DFT results

- NbMo in R-3m: RPBE volume 17.6 Å³/atom
- cubic perovskite cesium calcium tribromide: GGA-PBEsol lattice constant a 5.645 Å, density 3.809 g/cm³, mean distance to the nearest neighbour 3.056 Å; vs experiment: a = 5.69 Å; CsCaBr3 (Pm-3m): density = 3.72 g/cm³ (Eu2+-doped)
- Sb₂AlP₂As in P3m1: optB88-vdW (remark: doubtful: it relaxed to a cell whose proportions differ from the given one's by over 8%) volume 30.1 Å³/atom
- MnFeNi₂ in P4/mmm, -3% biaxial strain in the (001) plane, other dimensions held: r²SCAN net magnetic moment 0.00 μB/atom
- Co3Pd3Sn2 in R3m: DFT-LDA volume 14.0 Å³/atom
- CuAl2-type Zr₂Rh, -2.25% biaxial strain in the (001) plane, other dimensions held: PET-OMat-S (machine-learned potential) energy relative to the unstrained cell 16.50 meV/atom, mean in-plane stress, positive in tension -6.258 GPa
- MoZrN2 in P-6m2: DFT-LDA density of states within about 0.2 eV of the Fermi level 0.559 states/eV per atom, mean Fermi velocity 2.715 10⁵ m/s, shear modulus (Hill average) 139.8 GPa, Young's modulus (Hill average) 365.6 GPa, elastic constant C11 499.4 GPa, elastic constant C12 213.7 GPa
- GeS₂ (germanium disulphide) in Pa3̄: r2SCAN+D3(BJ) (remark: doubtful: it includes the strain energy of another functional's geometry) formation energy -0.04 eV/atom; vs experiment: GeS2 (phase not stated): formation enthalpy = -125.4 kJ/mol (298 K)
- delafossite CuYO₂ in R3̄m: GGA-PBEsol density 5.081 g/cm³, mean distance to the nearest neighbour 1.922 Å, lattice constant a 3.512 Å, lattice constant c 16.93 Å, mean distance from the Y site to its 6 nearest neighbours 2.268 Å; vs experiment: a = 3.533, c = 17.136 Å (delafossite)
- Hg₂Zn₆S₇Se in P3m1, +2% biaxial strain in the (11-20) plane, other dimensions held: GGA-PBE hole mass (harmonic mean over directions) 0.452 m_e, energy relative to the unstrained cell 6.870 meV/atom, mean in-plane stress, positive in tension 2.709 GPa
- Sn₂SSe in Pmm2, -0.5% uniaxial strain along [010]: GGA-PBEsol lowest optical phonon at the zone centre (negative if imaginary) -45.74 cm⁻¹
- Sb₂Te₃ (antimony tritelluride), two-dimensional (2D) nanosheet: MACE-MPA-0+D3(BJ) (machine-learned potential) lowest optical phonon at the zone centre (negative if imaginary) 49.37 cm⁻¹
- GeSiO₄ in P3̄m1: GGA-PBEsol calculated band gap 3.58 eV
- FeRu₃Zn₂Pb₂ in I4mm: GGA-PBE density 11.52 g/cm³, mean distance to the nearest neighbour 2.662 Å, lattice constant a 4.587 Å, lattice constant c 12.38 Å, mean distance from the Pb site to its 8 nearest neighbours 2.881 Å
- WSTe, two-dimensional (2D) nanosheet: r²SCAN (remark: doubtful) ionization energy 4.46 eV
- NaLaTi₂O₆ (sodium lanthanum titanate) in I4̄2m, +1.5% shear strain between [110] and [001]: GGA-PBEsol (remark: doubtful: the cells may differ in a second way, such as a distortion that only some of them made, so their differences needn't come from the stated change) hole mass (harmonic mean over directions) 1.851 m_e, energy relative to the unstrained cell 0.070 meV/atom, shear stress 1.463 GPa
- Sr₃Ti₂SnO₉ in P4/mmm, +4.5% biaxial strain in the (001) plane: r²SCAN (remark: doubtful) hole mass (harmonic mean over directions) 1.286 m_e
- Li₂TaNbO₆ in R3, +1.5% biaxial strain in the (0001) plane, other dimensions held: GGA-PBE calculated band gap 4.08 eV
- MgFBr in P63/mmc, +2.4% uniaxial strain along [1-100]: r²SCAN lattice constant a 4.679 Å, lattice constant c 7.441 Å, density 2.970 g/cm³, mean distance to the nearest neighbour 2.126 Å, shortest distance from Mg to its first shell of neighbours 1.861 Å, longest distance from Mg to its first shell of neighbours 1.861 Å
- MnPS₃ (manganese thiophosphate) in C2/m, +0.5% biaxial strain in the (001) plane: rev-vdW-DF2 net magnetic moment 0.00 μB/atom
- Ba₂ZrTiO₆ in P4/mmm, at 12 GPa: PBEsol+D3(BJ) volume 12.5 Å³/atom
- NbTa2O6 in P-3m1, +1.2% biaxial strain in the (0001) plane: GGA-PBE lowest optical phonon at the zone centre (negative if imaginary) -166.7 cm⁻¹
- Hg4SeSTe2 in P4/mmm: r2SCAN+rVV10 density of states within about 0.2 eV of the Fermi level 0.500 states/eV per atom
- Sn₄GeSiO₈ in P3m1: RPBE (remark: doubtful) hole mass (harmonic mean over directions) 0.896 m_e
- HfTaSi in Pnma: TPSS calculated band gap 0.00 eV
- VMoN₂ in P4/mmm: MACE-MPA-0 (machine-learned potential) volume 9.4 Å³/atom
- NbAs (niobium monoarsenide) in P6₃mc: GGA-PBE formation energy 0.09 eV/atom
- PbCd₄S₄Se in I4̄m2, +3% biaxial strain in the (100) plane: SevenNet-l3i5+D3(BJ) (machine-learned potential) energy relative to the unstrained cell 9.963 meV/atom, mean in-plane stress, positive in tension 1.988 GPa
- BaSrHfTiO6 in Pmmm: r²SCAN volume 13.3 Å³/atom
- theta-Al2O3 in C2/m, +0.8% biaxial strain in the (001) plane: GGA-PBE volume 9.7 Å³/atom; vs experiment: unstrained Al2O3 (C2/m): volume = 9.37 Å³/atom (diffraction)
- NiCo₂S₄ (nickel cobalt sulphide) in Fd3̄m: MACE-MPA-0 (machine-learned potential) formation energy -0.46 eV/atom
- CrFeGa₂ in P4/mmm, +2.4% uniaxial strain along [110]: GGA-PBE mean transverse strain -0.602 %